With Stillinger-Weber (force field), we obtain for Cd2SSe in P3m1, trigonal (P = 1 GPa) a volume of 25.8 Å³/atom.
With WC, we obtain for PbSi5C6 in P31m a volume of 11.4 Å³/atom.
Calculations on CoNiSi2 in Pmc21, orthorhombic (P = 6 GPa) with PBE yield a volume of 11.6 Å³/atom.
Calculations on WHfSe2Te2 in P-6m2 with PBE+D3(BJ) yield a volume of 22.8 Å³/atom.
In experiments on VNi2 (Immm), the volume is 11.57 Å³/atom (diffraction). With PET-OMAD-S (machine-learned potential), we obtain for Pt2Mo-type VNi2 in Immm, orthorhombic a volume of 11.0 Å³/atom.
Experiment gives unstrained Mo3Ga (Pm-3n) a volume of 15.05 Å³/atom (2 K, diffraction). Calculations on A15 Mo3Ga ((001) biaxial strain, ε = +1.5%) with PBE yield a volume of 15.6 Å³/atom.
With r2SCAN, we obtain for In6NP3Sb2 in P3m1, trigonal (ε_[1-100] = -0.8%, uniaxial) a volume of 26.7 Å³/atom.
With PBE, we obtain for CoAgCu2 in Cmmm, orthorhombic a volume of 13.3 Å³/atom.
Calculations on InBSb2 in R3m with PBEsol yield a volume of 25.6 Å³/atom.
When unstrained ZrV2 (Fd-3m) is measured, the volume is 17.15 Å³/atom (diffraction). Calculations on C15 ZrV2 in Fd-3m (-2.4% biaxial strain in the (001) plane) with PBEsol yield a volume of 15.8 Å³/atom.
Calculations on CaMg in Imma, orthorhombic with PBE yield a volume of 31.9 Å³/atom.
With r2SCAN, we obtain for Pb3ZrSn2O9 in Cmmm a volume of 13.9 Å³/atom.